MgCl2·4H2O (Pbcn): theory against experiment

Formation energy: calculated: r²SCAN+rVV10 -1.354 eV/atom | measured: -1899 kJ/mol for MgH8(ClO2)2, or -1.312 eV/atom (formation enthalpy, 298.15 K, solution calorimetry)
Volume: calculated: r²SCAN+rVV10 10.49 Å³/atom | measured: 11.25 Å³/atom (200 K, diffraction)